Computed values

crystal & space group & system & theory & remark & highest-frequency Γ mode without LO–TO splitting [cm^-1] & experiment \\
\hline
tetragonal Cu1 Fe1 O3 Pb2 S1 & No. 129 & - & MACE-MPA-0 (machine-learned potential) & without LO-TO splitting & 460 & - \\
hexagonal C1 Ge1 & No. 194 & uniaxial strain ε = -3.6% along [0001] & vdW-DF2 & without LO-TO splitting & 779 & - \\
Be2Hg3S4Se & Imm2 & - & MACE-MPA-0 (machine-learned potential) & without LO-TO splitting & 500 & - \\
rhombohedral Al1 In1 O3 & No. 161 & -1% biaxial strain parallel to (0001) & DFT (r2SCAN) & without LO-TO splitting & 713 & - \\
monoclinic C$_{2}$H$_{12}$F$_{6}$N$_{6}$Ti & No. 12 & external pressure of 4 GPa & PET-OMat-S+D3(BJ) (machine-learned potential) & without LO-TO splitting & 3500 & - \\
rhombohedral Al3 Ga2 In2 P7 & No. 160 & - & PET-MAD-S 1.6 (machine-learned potential) & without LO-TO splitting & 462 & - \\
trigonal Cd2 Hg1 Mg3 Se6 & No. 156 & - & PET-OMat-S (machine-learned potential) & without LO-TO splitting & 291 & - \\
trigonal Hf1 S2 Se2 Sn1 & No. 164 & - & PET-OMat-S+D3(BJ) (machine-learned potential) & without LO-TO splitting & 335 & - \\
quartz (SiO$_{2}$) & No. 154 & - & DFT (r2SCAN) & without LO-TO splitting & 1163 & highest zone-centre phonon = 1157 cm⁻¹ (1.5 K, infrared reflectivity fit) \\
Ge3SeTe2 & I4/mmm & - & WC & without LO-TO splitting & 123 & - \\
Ga3Al5Sb7As & R3m & - & MACE-MPA-0 (machine-learned potential) & without LO-TO splitting & 317 & - \\
CsCrS2O8 & P-3 & - & DFT-PBEsol & without LO-TO splitting & 1209 & - \\
cubic Np1 S1 & No. 221 & - & hybrid DFT (HSE06) & doubtful; without LO-TO splitting & 186 & - \\
orthorhombic In2 Lu1 Ni1 & No. 63 & - & PET-OMat-S (machine-learned potential) & without LO-TO splitting & 197 & - \\
cubic Ti3 W5 & No. 229 & - & MACE-MPA-0 (machine-learned potential) & without LO-TO splitting & 254 & - \\
tetragonal Co1 Fe3 Ni1 Pd1 & No. 99 & - & EAM (force field) & doubtful: it relaxed to a cell whose proportions differ from the given one's by over 8%; without LO-TO splitting & 274 & - \\
FeRh4ZnSn2 & P4/mmm & - & MACE-MPA-0 (machine-learned potential) & not the ground state; without LO-TO splitting & 209 & - \\
cubic Li1 Rh7 & No. 225 & - & hybrid DFT (HSE06) & without LO-TO splitting & 407 & - \\
tetragonal Ge2 Hf1 Ru2 & No. 139 & - & SevenNet-l3i5 (machine-learned potential) & without LO-TO splitting & 299 & - \\
triclinic Al1 F1 Te1 & No. 2 & - & PET-MAD-S 1.6+D3(BJ) (machine-learned potential) & without LO-TO splitting & 584 & - \\
UAgSn & P63/mmc & - & SevenNet-l3i5 (machine-learned potential) & without LO-TO splitting & 149 & - \\
orthorhombic Al1 Ca2 Si3 Zn4 & No. 21 & - & DFT-PBEsol & without LO-TO splitting & 308 & - \\
tetragonal Al1 La12 Sn3 & No. 123 & - & MACE-MPA-0 (machine-learned potential) & without LO-TO splitting & 146 & - \\
blue gold (AuIn$_{2}$) & - & - & DFT-PBEsol & without LO-TO splitting & 121 & - \\